compound & symmetry & case & lab value & theory & result \\
\hline
ordered Mo0.75W0.25S2 & P-6m2, #187 & - & - & optB88-vdW & volume per atom 18.4 Å^3/atom \\
RuFe2Ni & P4/mmm, #123 & at 5 GPa & - & PBE & lattice constant a 3.001 Å; unit-cell edge length c 5.261 Å; ρ 9.515 g/cm^3; mean nearest-neighbour distance 2.475 Å; distance from nickel to the closest atom in its first coordination shell 2.453 Å; longest Ni bond length in the first coordination shell 3.001 Å \\
Li2SrTa2O7 & I4/mmm, #139 & - & volume = 11.83 Å³/atom (diffraction) & PET-OMAD-S+D3(BJ) (machine-learned potential) & volume per atom 11.4 Å^3/atom \\
ordered Zr0.25Ti0.75O2 & Cm, #8 & +1.6% biaxial strain in the (100) plane & - & GFN1-xTB (tight binding) & E_strained − E_unstrained 3.060 meV per atom; ⟨σ∥⟩ (tension positive) 2.632 GPa \\